{"formula": "AgInGeSe4", "sg": "I-4", "case": "+1.5% uniaxial strain along [001], other dimensions held", "xc": "MACE-MPA-0 (machine-learned potential)", "remark": "without LO-TO splitting", "highest Γ-point phonon frequency [cm-1]": 231}
{"formula": "orthorhombic zinc indium oxide ZnIn2O4", "sg": "Imma", "xc": "r2SCAN", "formation energy [eV per atom]": -1.72}
{"formula": "orthorhombic gallium aluminum arsenide Ga5AlAs6", "sg": "C222", "xc": "PBEsol", "bulk modulus [GPa]": 70}
{"formula": "Ba4BiSbO8", "sg": "Cmmm", "xc": "BEEF-vdW", "formation energy [eV per atom]": -2.31}
{"formula": "trigonal As5P3", "sg": "P3m1", "xc": "optPBE-vdW", "electronic DOS in a window of about ±0.4 eV centered on the Fermi energy [states/eV per atom]": 0.102, "highest Γ-point phonon frequency of the simulation cell [cm-1]": 387.8, "mixing energy relative to P and As in the P-3m1 structure [meV/atom]": 33.93}
{"formula": "tetragonal silver indium gallium telluride Ag2InGaTe4", "sg": "I-4", "case": "under 4 GPa", "xc": "r2SCANh", "computed electronic band gap [eV]": 1.44, "experimental value": "AgGa0.5In0.5Te2 (alloy, I-42d): band gap 1.14 eV (film, optical absorption)"}
{"formula": "OsSe2", "sg": "Pa-3", "xc": "PBEsol", "computed electronic band gap [eV]": 0.00}
{"formula": "cubic ErAuCu4 intermetallic", "sg": "F-43m", "xc": "HSE06", "computed electronic band gap [eV]": 0.00}